crystal  symmetry  case  theory  remark  result  expt.
PbZrO3  P21/m  -  GLLB-SC  -  calculated minimum vertical band gap 5.126 eV  -
monoclinic LiRbH$_2$Br$_2$Cl$_2$  C2, monoclinic  -1.2% [010] uniaxial strain  HSE06 hybrid DFT  -  calculated minimum vertical band gap 5.625 eV; hole effective mass (harmonic mean over directions) 2.017 m₀  -
monoclinic Ti$_2$La$_2$SiO$_9$  C2/m, monoclinic  -  GW (G0W0 from r²SCAN)  -  calculated minimum vertical band gap 4.752 eV  -
Cd4Sn2S3Te3  P3m1  on the lattice of Pb4Sn2S3Te3  HSE06 hybrid DFT  doubtful: a control may not isolate what it is meant to, or may not be quite as described  calculated minimum vertical band gap 0.405 eV  -
orthorhombic BiCa$_2$KO$_5$  Immm, orthorhombic  -  DD-PBE0  -  calculated minimum vertical band gap 4.001 eV  -
trigonal W$_2$AlTlO$_8$  P-3m1, trigonal  -  HSE06 hybrid DFT  -  calculated minimum vertical band gap 6.307 eV; median ħω of optical transitions 9.449 eV  -
Pb3SeTe2  P-3m1  -  r²SCANh  -  calculated minimum vertical band gap 1.173 eV  -
rhombohedral W$_2$ZnLa$_2$Ba$_2$O$_{12}$  R-3, rhombohedral  -  HSE06 hybrid DFT  -  calculated minimum vertical band gap 4.813 eV  band gap 3.75 eV (powder, diffuse reflectance)
MgCd5Te6  P3m1  on the lattice of MgZn5Te6  MN15  -  calculated minimum vertical band gap 3.206 eV  -
TiSnPtTe6  Cm  -  HSE06 hybrid DFT  -  calculated minimum vertical band gap 0.682 eV  -
K2TlInSb2  Cm  -  r2SCAN meta-GGA  -  calculated minimum vertical band gap 0.541 eV  -
orthorhombic Ga$_5$N$_2$P$_2$As  Imm2, orthorhombic  -2% [010] uniaxial strain  HSE06 hybrid DFT  -  calculated minimum vertical band gap 1.110 eV  -
trigonal Sn$_4$GeS$_4$Se$_6$  P3m1, trigonal  -  PBE0  doubtful: the run may have ended in a false, metastable or unconverged electronic or spin state  calculated minimum vertical band gap 1.821 eV  -
LuZnSbO  P4/nmm  -  DFT (PBEsol)  doubtful: the gap is so narrow that the bands may be crossed or inverted  calculated minimum vertical band gap 0.726 eV  -
monoclinic C$_6$H$_{18}$SSi$_2$  C2/c, monoclinic  external pressure of 2 GPa  HSE06+D3  -  calculated minimum vertical band gap 6.445 eV  -
orthorhombic CH$_3$SiNO  Pnma, orthorhombic  -  rVV10  -  calculated minimum vertical band gap 5.531 eV  -
trigonal TiBaTe$_3$  P3m1, trigonal  -  LAK  -  calculated minimum vertical band gap 0.578 eV  -
K2Sn4SeS7  P1  +3% biaxial strain in the (010) plane, other dimensions held  HSE06 hybrid DFT  -  calculated minimum vertical band gap 2.811 eV  -
C9H8ClNO3  P-1  at 6 GPa  GW (G0W0 from r²SCAN)  -  calculated minimum vertical band gap 5.035 eV  -
rhombohedral InLaS$_2$  R-3m, rhombohedral  -  HSE06 hybrid DFT  -  calculated minimum vertical band gap 2.702 eV  -
trigonal PtCs$_2$C$_6$N$_6$  P-31m, trigonal  -  AM05  -  calculated minimum vertical band gap 5.833 eV  -
monoclinic B$_2$Al$_2$P$_3$Sb  Cm, monoclinic  -  r²SCANh  -  calculated minimum vertical band gap 1.449 eV  -
rhombohedral MnCoF$_6$  R-3, rhombohedral  -  HSE06 hybrid DFT  -  calculated minimum vertical band gap 2.229 eV; highest spin moment of any atom 2.918 Bohr magnetons  -
monoclinic Zr$_3$Cd$_2$O$_8$  C2/m, monoclinic  -  HSE06 hybrid DFT  -  calculated minimum vertical band gap 4.957 eV  -